Simulation summary

With PBEsol, we obtain for monoclinic GaSbTa2O8 (P2) (remark: doubtful: the cell and its end members may not have kept one structure) an energy of mixing ΔE_mix (reference states: SbTaO4 and GaTaO4, both in space group Pnc2) of 29.28 meV/atom. With PBEsol, we obtain for trigonal ordered Ga0.25Al0.75Sb0.25As0.75 (P3m1) (remark: without LO-TO splitting) a top zone-centre optical mode of 365 cm^-1. Calculations on tetragonal LiLa2CuO2S2 (P-4m2) with AM05 (remark: doubtful) yield an electron effective mass of 0.59 m_0. With HSE06, we obtain for BeCuAgSiS4 (I-4) (remark: doubtful: it includes the strain energy of another functional's geometry) an energy of mixing ΔE_mix (reference states: BeCu2SiS4 and BeAg2SiS4, both in space group I-42m) of 19.94 meV/atom. With LDA, we obtain for orthorhombic SrZnO2 (Pnma) a calculated E_g^dir of 2.063 eV. When SrZnO2 (Pnma) is measured, the band gap is 3.95 eV (nanostructure, optical absorption edge). With PBEsol, we obtain for tetragonal ordered Mg0.4Cd0.6O (I4/mmm) (in the Mg2Zn3O5 lattice) a calculated E_g^dir of 2.683 eV. Calculations on YLuBiO2 (I4mm) with MACE-MPA-0 (machine-learned potential) (remark: without LO-TO splitting) yield a top zone-centre optical mode of 510 cm^-1. With SG4, we obtain for monoclinic ordered In0.5Ga0.25Al0.25P0.75Sb0.25 (Cm) (remark: doubtful: the gap is so narrow that the bands may be inverted) an electron effective mass of 0.09 m_0. Calculations on tetragonal Sr2PbO4 (I4/mmm) (in the Sr2GeO4 lattice) with HSE06 yield a calculated band-gap energy of 3.08 eV. Measurements on unstrained Sr2PbO4 (orthorhombic Pbam) find a band gap of 1.75 eV (powder, 300 K, UV-Vis diffuse reflectance). Calculations on tetragonal CsMg4As3 (P4/mmm) with PET-OMAD-S (machine-learned potential) yield a bulk modulus of 28 GPa. Calculations on BN (Fmm2) (+5.4% shear strain between [001] and [010]) with r2SCAN+rVV10 yield a lowest zone-center optical phonon frequency (negative if imaginary) of 767.5 cm^-1. Calculations on rhombohedral PdPt2Sb2 (R-3m) (+1% uniaxial deformation along [1-100]) with r2SCAN+SOC yield an electronic DOS in a window of about ±0.2 eV centered on the Fermi energy of 0.366 states/eV per atom. With rev-vdW-DF2, we obtain for orthorhombic MoCu3 (Pmm2) an electronic DOS in a window of about ±0.2 eV centered on the Fermi energy of 0.614 states/eV per atom and a ⟨v_F⟩ of 3.149 10⁵ m/s. Calculations on cubic Fr2NaTlF6 (Fm-3m) with PET-MAD-S 1.6 (machine-learned potential) yield a Voigt–Reuss–Hill shear modulus of 21.93 GPa, a Hill-averaged Young's modulus of 56.81 GPa, a c11 of 71.88 GPa, a c12 of 33.39 GPa, a c44 of 23.93 GPa and a polycrystalline Poisson's ratio ν (Hill average) of 0.295. Calculations on tetragonal Nb4Mo (I4/m) (biaxial ε_∥ = -0.5%, (001) plane) with HSE06 yield a calculated band-gap energy of 0.00 eV. Calculations on tetragonal NiAu2In (P4/mmm) with PBEsol yield an electronic DOS in a window of about ±0.2 eV centered on the Fermi energy of 0.552 states/eV per atom, a ⟨v_F⟩ of 5.347 10⁵ m/s, a Voigt–Reuss–Hill shear modulus of 34.15 GPa, a Hill-averaged Young's modulus of 95.44 GPa, a c11 of 187.9 GPa and a c12 of 135.7 GPa. With PBEsol+U, we obtain for ZnAl2Se4 (P-42m) (+0.75% uniaxial strain along [110]) (remark: without LO-TO splitting) a top zone-centre optical mode of 400 cm^-1. Calculations on hexagonal MgRh5 (P-62m) (biaxial ε_∥ = -1%, (0001) plane) with PBEsol yield an average volume per atom of 13.7 Å^3/atom. Calculations on NbGe2 (P6222) with vdW-DF3-opt1 yield an average volume per atom of 16.0 Å^3/atom. Calculations on hexagonal Ti6GaSn2 (P-62m) with PET-MAD-S 1.6 (machine-learned potential) yield a Voigt–Reuss–Hill shear modulus of 46.69 GPa, a Hill-averaged Young's modulus of 122.7 GPa, a c11 of 185.1 GPa, a c12 of 78.01 GPa, a c13 of 95.40 GPa and a c33 of 112.4 GPa. Calculations on rhombohedral NaGaO2 (R-3m) with SevenNet-0 (machine-learned potential) yield a formation energy per atom of -1.58 eV atom⁻¹. Calculations on TiRh (P2/m) with r2SCAN yield a lowest zone-center optical phonon frequency (negative if imaginary) of 102.9 cm^-1. With PBEsol, we obtain for orthorhombic Li2SiS3 (Imm2) a lowest zone-center optical phonon frequency (negative if imaginary) of 83.81 cm^-1, an orientationally averaged electronic relative permittivity ε_r,∞ of 4.461, a lattice thermal conductivity at 300 K, averaged over x, y and z of 9.842 W/m-K, an orientation-averaged phonon thermal conductivity at 300 K for isotopically pure material of 9.960 W/m-K and a long-wavelength refractive index n_∞ averaged over polarisation directions of 2.112. Calculations on monoclinic Ge7C (Pm) with LDA yield a calculated band-gap energy of 0.00 eV. With r2SCAN, we obtain for tetragonal MgCdPbZnSe4 (I-4) (+1% uniaxial deformation along [110]) an energy difference ΔE with respect to the unstrained lattice of 0.095 meV/atom and a uniaxial stress (tension positive) of 0.105 GPa. With PET-OMAD-S (machine-learned potential), we obtain for CSi11 (Pmm2) a bulk modulus of 97 GPa. With r2SCAN, we obtain for cubic ordered NaBr0.25Cl0.75 (Pm-3m) an average volume per atom of 22.9 Å^3/atom. Calculations on rhombohedral MnCo4Ga3 (R-3m) (biaxial ε_∥ = -1.2%, (0001) plane) with HISS yield a calculated band-gap energy of 0.00 eV. With PBEsol, we obtain for cubic Fr2CsAuF6 (Fm-3m) a lowest zone-center optical phonon frequency (negative if imaginary) of -177.7 cm^-1. With HSE06, we obtain for triclinic HgTlAlSeTe3 (P1) (remark: without LO-TO splitting) a top zone-centre optical mode of 344 cm^-1. With r2SCAN, we obtain for orthorhombic TiCuGaAl (Pmmm) a formation energy per atom of -0.42 eV atom⁻¹. With HSE06, we obtain for hexagonal ZrAl2 (P6/mmm) an electronic DOS in a window of about ±0.4 eV centered on the Fermi energy of 0.350 states/eV per atom and an ω_max(Γ) of the simulation cell of 414.4 cm^-1.